Computed values

1. cuprite-type silver oxide: LDA mass per unit volume 7.707 g/cc, mean distance to the closest neighbouring atom 2.009 Å, lattice parameter a 4.639 Å, average of the 2 shortest interatomic distances from the Ag site 2.009 Å [observed: density = 7.14 g/cm³ (cubic, 289.65 K), a = 4.74 Å (C3 (cuprite type), diffraction)]
2. SrGa2H2 (P-3m1): r2SCAN mass per unit volume 4.849 g/cc, lattice parameter a 4.378 Å, lattice parameter c 4.726 Å, average of the 6 shortest interatomic distances from the Sr site 2.580 Å [observed: a = 4.393, c = 4.699 Å]
3. CuSn2GeO4 (Cm, No. 8): rev-vdW-DF2 mass per unit volume 6.073 g/cc, mean distance to the closest neighbouring atom 2.025 Å, lattice parameter a 4.949 Å, b-axis length 4.509 Å, lattice parameter c 10.91 Å, β (conventional cell) 100.7 deg
4. Al2SeS (P-6m2): PBE+D3(BJ) mass per unit volume 2.977 g/cc, mean distance to the closest neighbouring atom 2.385 Å, lattice parameter a 3.640 Å, average of the 4 shortest interatomic distances from the Al site 2.430 Å
5. strontium zirconate (P4/mbm, No. 127): PBEsol mass per unit volume 5.464 g/cc, mean distance to the closest neighbouring atom 2.190 Å, lattice parameter a 5.748 Å, lattice parameter c 4.173 Å, minimum Zr–neighbor distance d_min 2.086 Å [observed: SrZrO3 (Pnma): density = 5.48 g/cm³]
6. Co4GeSi (P-6m2): PBEsol mass per unit volume 8.695 g/cc, mean distance to the closest neighbouring atom 2.300 Å, lattice parameter a 3.898 Å, lattice parameter c 4.883 Å, avg. 1NN shell distance (Co site) 2.504 Å
7. Ge3STe2 (P-3m1, No. 164): PBE mass per unit volume 5.676 g/cc, mean distance to the closest neighbouring atom 2.880 Å, lattice parameter a 4.122 Å, lattice parameter c 10.04 Å, average of the 6 shortest interatomic distances from the Ge site 2.913 Å
8. 1T-VTe2 (P-3m1): PBEsol mass per unit volume 7.164 g/cc, mean distance to the closest neighbouring atom 2.667 Å, lattice parameter a 3.557 Å, lattice parameter c 6.475 Å, average of the 6 shortest interatomic distances from the V site 2.667 Å [observed: a = 3.689, c = 6.405 Å (CdI2 type)]
9. 3R-molybdenum ditelluride (R3m, No. 160): rVV10 mass per unit volume 7.291 g/cc, mean distance to the closest neighbouring atom 2.765 Å, lattice parameter a 3.605 Å, lattice parameter c 21.32 Å, average of the 3 shortest interatomic distances from the Te site 2.766 Å [observed: MoTe2 (hexagonal, P63/mmc): density = 7.78 g/cm³ (powder, theoretical density from lattice constants)]
10. magnesium metastannate (R32, No. 155): PBEsol mass per unit volume 5.607 g/cc, mean distance to the closest neighbouring atom 2.045 Å, lattice parameter a 5.257 Å, lattice parameter c 14.18 Å, average of the 6 shortest interatomic distances from the Mg site 2.122 Å
11. InAu2Sb2 (I4/mmm): PBE mass per unit volume 9.363 g/cc, mean distance to the closest neighbouring atom 2.977 Å, lattice parameter a 4.677 Å, lattice parameter c 12.20 Å, average of the 16 shortest interatomic distances from the In site 3.733 Å
12. GeZrCSn (R3m, No. 160): rVV10 mass per unit volume 5.545 g/cc, mean distance to the closest neighbouring atom 2.357 Å, lattice parameter a 3.801 Å, lattice parameter c 21.15 Å, average of the 3 shortest interatomic distances from the Zr site 2.255 Å
13. ZnO (F-43m): PBE mass per unit volume 5.450 g/cc, mean distance to the closest neighbouring atom 2.004 Å, lattice parameter a 4.629 Å, minimum Zn–neighbor distance d_min 2.004 Å [observed: a = 4.47 Å (zinc-blende); ZnO (zincite, P63mc): density = 5.68 g/cm³ (from specific gravity)]
14. Cr4MoCAs4 (P3m1, No. 156): PBEsol mass per unit volume 7.953 g/cc, mean distance to the closest neighbouring atom 2.334 Å, lattice parameter a 3.061 Å, lattice parameter c 15.84 Å, avg. 1NN shell distance (Cr site) 2.383 Å
15. SrAg2Al2 (I4/mmm): LDA mass per unit volume 5.655 g/cc, mean distance to the closest neighbouring atom 2.748 Å, lattice parameter a 4.540 Å, lattice parameter c 10.18 Å, average of the 5 shortest interatomic distances from the Al site 2.591 Å
16. VNiSi (F-43m, No. 216): PBEsol mass per unit volume 5.744 g/cc, mean distance to the closest neighbouring atom 2.347 Å, lattice parameter a 5.420 Å, average of the 4 shortest interatomic distances from the Si site 2.347 Å
17. AgAuGa2O4 (P-6m2, No. 187): PBEsol mass per unit volume 8.836 g/cc, mean distance to the closest neighbouring atom 2.017 Å, lattice parameter a 2.992 Å, lattice parameter c 12.32 Å, average of the 6 shortest interatomic distances from the Ga site 1.997 Å
18. Ta2HfSnS4 (P-6m2, No. 187): PBEsol mass per unit volume 8.381 g/cc, mean distance to the closest neighbouring atom 2.501 Å, lattice parameter a 3.256 Å, lattice parameter c 33.98 Å, average of the 2 shortest interatomic distances from the Hf site 2.529 Å
19. TaNb2HfC3 (R3m): PBE mass per unit volume 10.71 g/cc, mean distance to the closest neighbouring atom 2.221 Å, lattice parameter a 3.171 Å, lattice parameter c 31.06 Å, average of the 3 shortest interatomic distances from the Hf site 2.264 Å
20. Na4GeCS6 (Cm): PBE mass per unit volume 2.090 g/cc, mean distance to the closest neighbouring atom 2.237 Å, lattice parameter a 6.677 Å, b-axis length 11.41 Å, lattice parameter c 7.697 Å, β (conventional cell) 91.58 deg
21. HfNiGe (F-43m, No. 216), (001) plane strained biaxially by -2%: PBEsol mass per unit volume 10.90 g/cc, mean distance to the closest neighbouring atom 2.484 Å, smallest first-neighbour distance of hafnium 2.484 Å, largest Hf–ligand distance in the first coordination shell 2.484 Å, strain perpendicular to the (001) plane 1.585 %
22. Cs3NbAl2B3 (P-62m, No. 189): PBE mass per unit volume 4.170 g/cc, mean distance to the closest neighbouring atom 2.717 Å, lattice parameter a 6.588 Å, lattice parameter c 6.124 Å, average of the 3 shortest interatomic distances from the B site 2.196 Å
23. hcp silver (P6_3/mmc, No. 194): PBE mass per unit volume 10.03 g/cc, mean distance to the closest neighbouring atom 2.917 Å, lattice parameter a 2.917 Å, lattice parameter c 4.846 Å, minimum Ag–neighbor distance d_min 2.917 Å [observed: a = 2.93, c = 4.79 Å (diffraction); Ag (Fm-3m): density = 10.524 g/cm³ (298 K, 99.9% Ag)]
24. CaGe2 (Cmmm): PBEsol mass per unit volume 4.548 g/cc, mean distance to the closest neighbouring atom 2.692 Å, lattice parameter a 4.546 Å, b-axis length 7.169 Å, lattice parameter c 4.153 Å, minimum Ca–neighbor distance d_min 3.136 Å